Calculated properties

| formula | space group | functional | remark | formation energy [eV per atom] | measured |
|---|---|---|---|---|---|
| AgCuAl₂S₄ | #82 | MACE-MPA-0 (machine-learned potential) | - | -0.78 | - |
| NiCu2Sn | Pmmn | DFT (PBE) | - | -0.02 | NiCu2Sn (alloy, Fm-3m): formation enthalpy = -56.39 kJ/mol (298 K, tin solution drop calorimetry) |
| PbSiCSn | P3m1 | rev-vdW-DF2 | - | 0.37 | - |
| Ba2GaTaO6 | Fm-3m | LAK | doubtful: it includes the strain energy of another functional's geometry | -3.07 | - |
| NaCrVO₄ | #62 | PBE+U | - | -2.38 | - |
| CdMg2SeTe2 | P3m1 | DFT (PBEsol) | - | -0.78 | - |
| HfO2 | P42/nmc | SCAN | - | -3.88 | HfO2 (phase not stated): formation enthalpy = -1113 kJ/mol (298 K) |
| Ge₂C₃ | #160 | DFT-LDA | doubtful: it includes the strain energy of another functional's geometry | 0.78 | - |